Q: What does PBE give for the (100) surface of rutile TiO2 (P42/mnm) (6.9 Å film)?
A: The ionisation energy is 7.77 eV.
In the lab, TiO2 (P42/mnm) shows an ionisation energy of 7.36 eV (single crystal, (001) face, photoelectron spectroscopy).

Task: estimate the PBEsol result for the V_{C}^0 defect in Ti2InC MAX phase (periodic cell with 32 atoms).
Answer: avg. 1NN radial relaxation around the defect (+ outward, − inward) 0.075 angstrom and maximum displacement of a host atom from its unrelaxed position 0.076 angstrom

Task: estimate the PBEsol result for the (110) surface of MnZn (Pm-3m) (6.2 Å film).
Answer: workfunction 4.78 eV

Task: estimate the r2SCAN result for the N_{C}^0 defect in tetragonal Ti2ZrCN2 (No. 107) (periodic cell with 30 atoms).
Answer: electronic density of states near the Fermi level (within about 0.4 eV) 0.325 states/eV per atom

Q: What does PBE give for HP3-SiS2?
A: The a is 5.651 angstrom, the c-axis length is 8.715 angstrom, the crystallographic density Dx is 2.201 g/cm3, the average nearest-neighbor distance is 2.154 angstrom and the minimum interatomic distance is 2.154 angstrom.
Experimentally, SiS2 (I-42d) has a = 5.42, c = 8.718 Å (X-ray diffraction). Experimentally, SiS2 (Ibam) has a density of 2020 kg/m³ (298 K).

Task: estimate the PBEsol result for the (1 1 0) face of tetragonal HfZrN2 (No. 123) (11.3 Å thick film).
Answer: average nearest-neighbor distance 2.218 angstrom, extent of the slab's atomic coordinates along the surface normal 9.246 angstrom and minimum interatomic distance 2.145 angstrom

Task: estimate the PBEsol result for the (1 0 0) face of tetragonal MgTa2O6 (No. 136) (4.7 Å thick film).
Answer: E_vac − E_CBM 4.65 eV

Task: estimate the SevenNet-l3i5 (machine-learned potential) result for the (1 0 1) face of tetragonal InTe (No. 140) (5.4 Å thick film).
Answer: γ_surf 0.10 J/m^2

Task: estimate the rVV10 result for a nanosheet of monoclinic HfZrSe2Te2 (No. 10) (thickness of 2 layers).
Answer: workfunction 5.11 eV

Task: estimate the rev-vdW-DF2 result for the Ga_{Ge} defect (site 1 of 3) in monoclinic Ge3Si7 (No. 8) (1 out of 9) (remark: doubtful: the cell isn't fully relaxed).
Answer: substitutional energy 0.45 eV

Task: estimate the PBE result for the (0 0 1) face of bcc In (5.6 Å thick film) (remark: doubtful: the k-mesh, or the interpolation on it, may be too coarse).
Answer: electronic density of states near the Fermi level (within about 0.2 eV) 0.575 states/eV per atom

Task: estimate the r2SCAN result for GeSi3C3Sn (P3m1).
Answer: electronic density of states near the Fermi level (within about 0.4 eV) 0.092 states/eV per atom

Q: What does LDA give for tetragonal Sc2S2Se (No. 119) (remark: without LO-TO splitting)?
A: The highest-frequency Γ mode without LO–TO splitting is 387 cm^-1.

Task: estimate the PBE result for tetragonal Rb2CdCl4 (No. 139) (remark: doubtful: it includes the strain energy of another functional's geometry).
Answer: ΔHf -1.67 eV per atom

Task: estimate the PBEsol result for the O_{i}^0 defect in orthorhombic GaAlPAs (No. 25) (periodic cell with 32 atoms).
Answer: maximum displacement of a host atom from its unrelaxed position 0.424 angstrom

Task: estimate the PBEsol result for orthorhombic LaSb2 (No. 64).
Answer: cell volume per atom 29.5 A^3/atom

Task: estimate the RPBE result for Ge4Te3S (Pm-3m).
Answer: cell volume per atom 26.2 A^3/atom

Q: What does PBE give for monoclinic Hf4Zr2C3N3 (No. 8)?
A: The electronic density of states near the Fermi level (within about 0.4 eV) is 0.231 states/eV per atom.

Task: estimate the PBE result for VReS4 (P-6m2).
Answer: electronic density of states near the Fermi level (within about 0.4 eV) 0.732 states/eV per atom

Q: What does HSEsol give for the (1 0 0) face of byströmite (MgSb2O6) (9.4 Å thick film)?
A: The E_vac − E_CBM is 6.13 eV.

Task: estimate the PBEsol result for the (110) surface of RuCoAl2 (Fm-3m) (4.1 Å film).
Answer: workfunction 4.70 eV

Q: What does HSE06@PBE give for the (110) surface of zinc-blende GaP (F-43m) (15.4 Å film)?
A: The ionisation energy is 5.74 eV.
When the (110) surface of GaP (F-43m) is measured, the ionisation energy is 5.98 eV (single crystal, (110) face, 1x1 surface).

Q: What does PBE+D3(BJ) give for a sheet of Hf2SnS3Se3 (Cm) (2 layers)?
A: The computed smallest direct gap is 0.858 eV.

Task: estimate the PBE result for the V_{Hf}^0 defect in cubic Hf3GeO8 (No. 215) (periodic cell with 24 atoms).
Answer: computed largest energy gap near the Fermi level 4.145 eV and computed ε(lowest unoccupied) − ε(highest occupied) 0.000 eV

Q: What does PBEsol give for Bi substituting for Te in rock-salt PbTe (Fm-3m) (1 in 16)?
A: The a is 6.421 angstrom, the avg. dopant–NN distance (6 neighbors) is 3.186 angstrom and the volume change per atom is -0.498 %.

Q: What does PBE give for the (11-20) face of trigonal Nb2C (No. 164) (7.8 Å thick film) (remark: doubtful: it includes the strain energy of another functional's geometry)?
A: The γ_surf is 2.90 J/m^2.

Q: What does PBEsol give for a neutral Al vacancy (site 2 of 2) in defect chalcopyrite CdAl2S4 (I-4) (35-atom cell)?
A: The net μ_spin per cell is 3 μB and the maximum atom-resolved spin moment is 0.353 μB.

Task: estimate the PBEsol result for cubic NiCu (No. 221) (remark: doubtful).
Answer: electronic density of states near the Fermi level (within about 0.2 eV) 1.215 states/eV per atom and spin polarisation in the vicinity of the Fermi level -45.83 %

Q: What does PBEsol give for monoclinic Ga2YAl2N5 (No. 8) (remark: doubtful)?
A: The me* is 0.41 m_0.

Q: What does r2SCAN give for tetragonal Th2Ga (No. 140)?
A: The computed VBM–CBM gap is 0.00 eV.

Task: estimate the PBE result for Mg substituting for In (next to 1 P and 3 Sb) in In3PSb2 (P3m1) (1 in 12).
Answer: substitutional energy -0.08 eV

Q: What does PBE give for the (1 0 0) face of orthorhombic FeTeSe (No. 31) (3.7 Å thick film) (remark: doubtful: it includes the strain energy of another functional's geometry)?
A: The γ_surf is 0.71 J/m^2.